Calculated properties

| Formula | Symmetry | Case | lab value | Functional | Remark | Result |
|---|---|---|---|---|---|---|
| orthorhombic W3Ta2Hf | Cmm2 | lattice parameters set to TiTa2W3 values | - | r2SCAN+SOC | - | theoretical bandgap 0.00 eV |
| orthorhombic GeAsSe | Pnna | - | a = 5.062, b = 10.117, c = 11.687 Å (diffraction, on the paper's own axes), density = 5.03 g/cm³ (X-ray density, X-ray diffraction) | r2SCAN+D3(BJ) | - | a 5.082 angstrom; unit-cell edge length b 10.18 angstrom; c-axis length 11.91 angstrom; crystal density 4.883 g/cm^3; average nearest-neighbor distance 2.391 angstrom; mean Ge–neighbor distance (4 nearest neighbors) 2.414 angstrom |
| InBiTa2O8 | P-1 | - | - | hybrid DFT (HSE06) | - | formation energy -2.32 eV/atom |
| TeO3 | R-3c | -1.6% uniaxial strain along [0001] | - | G0W0+BSE | - | 589 nm refractive index with excitonic contributions included 2.063 |
| orthorhombic SnCaLi2Te2Se2 | Fmm2 | - | - | hybrid DFT (HSE06) | - | theoretical Eg^dir 1.653 eV |
| monoclinic SnTiSc2O7 | Cm | - | - | DFT-PBEsol | - | softest optical mode frequency at q = 0 (negative if unstable) 80.72 1/cm; relative permittivity εr (electronic contribution, averaged over directions) 4.217; polarization-averaged long-wavelength refractive index 2.054 |
| tetragonal In5P4Sb | I-4 | - | - | PET-OMat-S (machine-learned potential) | without LO-TO splitting | highest-frequency Γ mode without LO–TO splitting 315 1/cm |
| monoclinic SnLiCsBr2Cl4 | C2 | - | - | MACE-MPA-0+D3(BJ) (machine-learned potential) | - | formation energy -1.57 eV/atom |
| tetragonal PtY2N2 | I4/mmm | - | - | OFR2 | - | theoretical bandgap 0.00 eV |
| orthorhombic Sn2Si2CGe3 | Amm2 | - | - | HSE12 | - | softest optical mode frequency at q = 0 (negative if unstable) 50.49 1/cm |
| rhombohedral Mo3NbTa2 | R-3m | lattice parameters set to Hf2NbMo3 values | - | DFT-PBEsol | - | e-ph resistivity at 300 K (I ∥ ab) 34.54 μΩ-cm; phonon resistivity ρph parallel to c at T = 300 K 41.65 μΩ-cm; electron-phonon coupling strength λ 0.541; electron mean free path λ (300 K) 3.878 nm |
| rhombohedral Tl4PI | R-3m | lattice parameters set to Cs4PI values | - | hybrid DFT (HSE06) | - | theoretical Eg^dir 0.367 eV |
| Rb2CaThO4 | P2/m | - | - | DFT-PBEsol | - | low-frequency dielectric constant 14.3 |
| rhombohedral Rh3IrYCa | R3m | - | - | PET-OMAD-S (machine-learned potential) | - | compression modulus 159 GPa |
| tetragonal AlIn2Hf | I-4m2 | - | - | SevenNet-0 (machine-learned potential) | - | formation energy -0.10 eV/atom |
| cubic AlLa3 | Pm-3m | - | Debye temperature = 160 K (single crystal, calorimetric, T^3 term of the low-temperature heat capacity in 5 T) | DFT (r2SCAN) | - | stiffness matrix element C44 24.71 GPa; ν_VRH 0.276; longitudinal sound velocity vl (polycrystalline) 3.332 km s⁻¹; isotropic aggregate VS 1.854 km s⁻¹; Debye temperature derived from elastic moduli 195.6 K |
| triclinic SbAs3O4F4 | P1 | - | - | r2SCAN+D3(BJ) | - | relative permittivity εr (electronic contribution, averaged over directions) 2.973; polarization-averaged long-wavelength refractive index 1.724 |
| rhombohedral AlKS2 | R-3m | - | - | hybrid DFT (HSE06) | - | softest optical mode frequency at q = 0 (negative if unstable) 115.6 1/cm |
| orthorhombic In2Sr | Imma | - | - | r2SCAN+D3(BJ) | - | atomic volume 29.3 Å³ per atom |
| tetragonal CuRuAlCo | I4/mmm | - | - | hybrid DFT (HSE06) | - | theoretical bandgap 0.00 eV |
| monoclinic Sn2CuPd2 | C2/m | - | - | MACE-MPA-0 (machine-learned potential) | - | frequency of the highest optical mode at Γ in the computed cell 160.9 1/cm |
| trigonal Ti2SSe3 | P-3m1 | - | - | rVV10 | - | stiffness matrix element C44 13.03 GPa; ν_VRH 0.244 |
| orthorhombic SnGe5 | Imm2 | +4.5% (010) biaxial strain | - | vdW-DF3-opt1 | - | mean density of states in a window of roughly ±0.2 eV centred on EF 0.086 states/eV per atom |
| rhombohedral CdNa3F6 | R3 | - | - | SevenNet-l3i5 (machine-learned potential) | - | atomic volume 14.9 Å³ per atom |